First-principles data

B20 iron monosilicide, uniaxial ε_[110] = +3%, ε⊥ = 0 by HSE06 -> calculated Eg (direct) 1.512 eV, ΔE vs. the undeformed cell 13.76 meV per atom, tension-positive uniaxial stress 13.71 GPa [expt.: unstrained FeSi (P213): smallest direct gap = 0.08 eV (single crystal, 4.2 K, infrared reflectivity and THz spectroscopy)]
HgMgGe₂P₄ (I-4), -1.2% uniaxial strain parallel to [001] by HSE06 -> calculated Eg (direct) 1.864 eV, median photon energy hν for optical transitions 4.821 eV, ΔE vs. the undeformed cell 0.628 meV per atom, tension-positive uniaxial stress -0.720 GPa
BaSrP2O6 (Cm) by PBEsol -> calculated Eg (direct) 1.524 eV
AlNa₂H₅ (P4/mmm), (110) plane strained biaxially by +1.2% by HSE06 -> calculated Eg (direct) 3.195 eV, hole eff. mass (directional harmonic avg.) 0.906 m₀, median photon energy hν for optical transitions 8.255 eV, ΔE vs. the undeformed cell 0.491 meV per atom, average in-plane stress (tensile positive) 0.621 GPa
Rb₂Sb₂TeSe₃ (P1) by LDA -> calculated Eg (direct) 1.411 eV
Mg3CdPbSeTe4 (Cm), on the lattice of Mg3CdHgSeTe4 by PBEsol -> calculated Eg (direct) 1.732 eV
barium hexafluorosilicate (R-3), same cell size and shape as SrSiF₆ by sX-LDA -> calculated Eg (direct) 10.29 eV, median photon energy hν for optical transitions 19.81 eV
C22H12S2 (P21) by GW (G0W0@PBEsol) -> calculated Eg (direct) 2.986 eV